Calculated properties

Calculations on a (11-20)-oriented surface of Al2GaNP2 (space group P3m1, no. 156) (d_slab = 7.3 Å) with PBE yield an ionization potential of 5.49 eV.
With r²SCAN+D3(BJ), we obtain for a (11-20)-oriented surface of MgSnN2 (space group R3m, no. 160) (d_slab = 5.1 Å) an ionization potential of 5.10 eV.
With PBEsol, we obtain for a (11-20)-oriented surface of NaInS2 (space group R-3m, no. 166) (d_slab = 7.6 Å) an ionization potential of 5.69 eV.
With PW91, we obtain for a (11-20)-oriented surface of Zn2SeTe (space group P3m1, no. 156) (d_slab = 8.3 Å) an ionization potential of 5.53 eV.
Calculations on the (110) surface of SnSi3 (space group C2/m) (7.7 Å film, hydrogen-capped) with r2SCAN yield an ionization potential of 5.14 eV.
Calculations on a (111)-oriented surface of Mg2OsH6 (space group Fm-3m, no. 225) (d_slab = 7.6 Å) with HSE06@PBE yield an ionization potential of 5.94 eV.
With PBE, we obtain for a (11-20) film of CdZn3S4 (about 8 Å thick (on the ordered crystal's own axes)) an ionization potential of 6.18 eV.
With rev-vdW-DF2, we obtain for a two-dimensional structure of TiCrCl6 (space group R3, no. 146) (thickness of 2 layers) an ionization potential of 5.42 eV.
Calculations on a (11-20)-oriented surface of beta-NaS (d_slab = 4.5 Å) with HSE06@PBE yield an ionization potential of 4.56 eV.
With PBE0@PBE, we obtain for a (11-20)-oriented surface of MgZnSe2 (space group P3m1, no. 156) (d_slab = 6.1 Å) an ionization potential of 7.02 eV.
With r²SCAN+D3(BJ), we obtain for a two-dimensional structure of gamma-GaSe (thickness of 4 layers) (remark: doubtful) an ionization potential of 5.50 eV. As measured, GaSe (P-6m2) has an ionisation energy of 5.4 eV (ultraviolet photoemission in ultrahigh vacuum).
With PBE, we obtain for a (11-20)-oriented surface of Cd5SSe2Te2 (space group R3m, no. 160) (d_slab = 4.5 Å) an ionization potential of 5.65 eV.